Relaxed structures from a DFT study of interstitial Si in GaSb (F-43m)

They can include metastable forms and reference structures, such as a clean host or a free molecule. Learned potentials proposed many of the starting structures, and made any amorphous part.

A periodic cell (Ga27Sb27Si), relaxed in r2SCAN+rVV10 with forces of up to 0.18 eV/Å left:
55
Lattice="9.157 0 -9.157 0 9.157 -9.157 9.157 9.157 0" pbc="T T T"
Sb 13.63 13.689 -16.791
Sb 16.708 16.708 -16.821
Sb 9.847 10.12 -15.967
Ga 9.166 6.123 -15.265
Ga 6.141 9.179 -15.269
Ga 15.24 12.236 -15.278
Sb 16.77 13.76 -13.755
Sb 13.76 16.832 -13.752
Sb 10.724 7.563 -13.67
Sb 7.652 10.73 -13.735
Sb 13.718 10.723 -13.732
Sb 10.715 13.838 -13.68
Ga 9.14 3.087 -12.225
Ga 6.109 6.138 -12.217
Ga 9.189 9.18 -12.233
Ga 15.241 9.155 -12.209
Ga 6.149 12.199 -12.223
Ga 12.199 12.238 -12.189
Sb 13.719 7.637 -10.671
Sb 7.642 7.683 -10.717
Sb 10.681 10.71 -10.672
Sb 16.75 10.742 -10.693
Sb 4.624 10.775 -10.698
Sb 7.623 13.762 -10.682
Sb 13.733 13.778 -10.685
Sb 10.742 16.854 -10.688
Sb 10.633 4.586 -10.648
Ga 15.174 6.03 -9.158
Ga 9.15 6.182 -9.171
Ga 18.191 9.118 -9.227
Ga 6.133 9.213 -9.2
Ga 9.157 12.246 -9.152
Ga 12.06 3.003 -9.124
Ga 6.078 3.09 -9.145
Ga 3.06 6.126 -9.131
Ga 12.216 9.185 -9.147
Si 2.523 9.835 -8.678
Sb 7.59 4.682 -7.674
Sb 4.64 7.654 -7.649
Sb 10.682 7.67 -7.62
Sb 7.634 10.717 -7.628
Sb 13.742 10.708 -7.615
Sb 10.697 13.75 -7.622
Ga 3.07 3.084 -6.086
Ga 9.094 3.323 -6.054
Ga 6.092 6.128 -6.081
Ga 12.224 6.151 -6.099
Ga 9.162 9.199 -6.093
Ga 3.119 9.083 -6.04
Sb 4.605 4.587 -4.55
Sb 7.636 7.665 -4.572
Sb 10.693 10.72 -4.568
Ga 3.126 0.07 -3.07
Ga 3.062 6.041 -2.993
Ga 9.155 6.169 -2.998
